Simulation summary

LiNaTe [No. 189]; GGA-PBE; average volume per atom: 24.9 A^3/atom; vs measured: LiNaTe (Pnma): volume = 25.07 Å³/atom (diffraction)
InPtTm [No. 189]; r²SCAN; average volume per atom: 21.0 A^3/atom
B2Ba2EuO6 [No. 12]; r²SCAN; average volume per atom: 14.6 A^3/atom
Ba2MnNbO6 [No. 139]; r²SCAN; average volume per atom: 13.4 A^3/atom
La4Pt3 [I-43d]; GGA-PBEsol; average volume per atom: 26.1 A^3/atom
RbSe4SnTl [No. 23]; r²SCAN; average volume per atom: 35.8 A^3/atom
MgNi [No. 221]; r²SCAN; average volume per atom: 13.7 A^3/atom
Ce3Pd3Bi4 [I-43d]; r²SCAN; average volume per atom: 25.8 A^3/atom
Ba15Ni2P2 [No. 71]; r²SCAN; average volume per atom: 55.0 A^3/atom
silver(I) tricyanomethanide (AgC4N3) [No. 15]; r²SCAN+rVV10; average volume per atom: 14.0 A^3/atom
AgBa2O6Ta [No. 225]; r²SCAN; average volume per atom: 14.2 A^3/atom
O12Sn3Sr4V [No. 14]; r²SCAN+U; average volume per atom: 12.8 A^3/atom
HSSi [No. 148]; r²SCAN; average volume per atom: 25.4 A^3/atom
HgSr [No. 221]; r²SCAN; average volume per atom: 31.2 A^3/atom; vs measured: volume = 30.16 Å³/atom (diffraction)
CrO6VW [No. 102]; r²SCAN+U; average volume per atom: 10.5 A^3/atom
GaTe4Tl3 [No. 121]; r²SCAN+rVV10; average volume per atom: 31.9 A^3/atom